DFT results

ordered In0.875Ga0.125P (No. 42), V_P⁰ defect (site 4 of 4), cell size N_atoms = 32
functional: AM05
calculated width of the largest electronic gap close to E_F: 0.328 eV
calculated ε(lowest unoccupied) − ε(highest occupied): 0.000 eV

CaGeO3 wollastonite
functional: HSE06
calculated width of the largest electronic gap close to E_F: 5.432 eV
calculated ε(lowest unoccupied) − ε(highest occupied): 5.432 eV

ZnAg5Nb2S8 (No. 1), small pair separation
functional: HISS
remark: doubtful: the cells may be in different spin or electronic states, so their differences needn't come from the stated change
calculated width of the largest electronic gap close to E_F: 1.095 eV
calculated ε(lowest unoccupied) − ε(highest occupied): 0.869 eV
largest local spin magnetic moment μ_spin: 0.625 Bohr magnetons

LiNbO3-type ZnGeO3 (R3c), Ni substituting for Zn, 1 in 8
functional: HISS
calculated width of the largest electronic gap close to E_F: 4.509 eV
calculated ε(lowest unoccupied) − ε(highest occupied): 4.509 eV
net spin magnetization integrated over the cell: 2 Bohr magnetons
largest local spin magnetic moment μ_spin: 1.758 Bohr magnetons

CaLaAgSe3 (No. 11), Te_Se defect (next to 1 Ag), 1 out of 12
functional: SCAN0
calculated width of the largest electronic gap close to E_F: 2.604 eV
calculated ε(lowest unoccupied) − ε(highest occupied): 2.604 eV

MgCrP2O7 (C2), As substituting for P, 25% As
functional: HSE06
calculated width of the largest electronic gap close to E_F: 3.753 eV
calculated ε(lowest unoccupied) − ε(highest occupied): 3.753 eV
net spin magnetization integrated over the cell: 8 Bohr magnetons
largest local spin magnetic moment μ_spin: 3.387 Bohr magnetons

Sr2CuGaO3S (No. 129)
functional: v2-sregTM
calculated width of the largest electronic gap close to E_F: 0.970 eV
calculated ε(lowest unoccupied) − ε(highest occupied): 0.970 eV
expt.: band gap 2.43 eV (powder, diffuse reflectance)

MgPb4Se5 (No. 12), Mg_Pb⁰ defect (site 1 of 2), cell size N_atoms = 30
functional: r²SCAN0
calculated width of the largest electronic gap close to E_F: 1.970 eV
calculated ε(lowest unoccupied) − ε(highest occupied): 1.970 eV